## Bi(CO3)F [Fdd2]
a learned potential results
height above the crystal of the lowest other structure that a search finds, as a learned potential, and not DFT, relaxes both: -108 meV per atom

## CaGeP2 [I-42d]
r²SCAN results
formation energy: -0.64 eV per atom

## RbBi5Te8 [C2/m]
HSE06 results
theoretical band gap: 1.18 eV

## silicon dicarbodiimide (Si(CN2)2) [Pn-3m]
r2SCAN+rVV10 results
theoretical band gap: 4.80 eV

## tungsten sulfoselenide (WSeS) [P-3m1]
HSE06 results
theoretical band gap: 1.39 eV
lab value: WSeS (P3m1): optical gap 1.84 eV (film, 1 layer, photoluminescence band centre)

## Lu3Ni2Ir4B3 [C222]
r²SCAN results
volume: 14.4 Å³ per atom

## elpasolite Rb2KGaF6 [Fm-3m]
HSE06 results
theoretical band gap: 8.59 eV

## Hg3O2Cl2 [I213]
r²SCAN results
net magnetic moment: 0.00 μB per atom